Calculated properties

formula  symmetry  measured  functional  result
LiAlS₂  I4̄2d, tetragonal  -  DFT-r2SCAN  optical dielectric constant calculated with r2SCAN 4.00
rutile-type ZrO₂  P4₂/mnm, tetragonal  ZrO2 (monoclinic, P21/c): smallest direct gap = 5.3 eV (electron energy loss spectroscopy)  DFT-r2SCAN  calculated minimum vertical gap between the valence and conduction bands 4.13 eV